Simulation summary

We ran PBE0@PBE on Al6AsP5 [#8] and found that its theoretical VBM–CBM gap is 2.9 eV.
When O_N (next to 4 Hf and 2 Zr) in HfZrN2 [#51] (1 in every 16 substituted) is calculated with DFT (r2SCAN), the density of states within about 0.4 eV of the Fermi energy is 0.240 states/eV per atom.
When beta-LiAsSe2 is calculated with PW91, the theoretical VBM–CBM gap is 0.5 eV. Measurements on LiAsSe2 (Cc) find a band gap of 1.11 eV (powder).
When ScInN2 [#123] is calculated with DFT (PBEsol), the volume is 12 Å3/atom.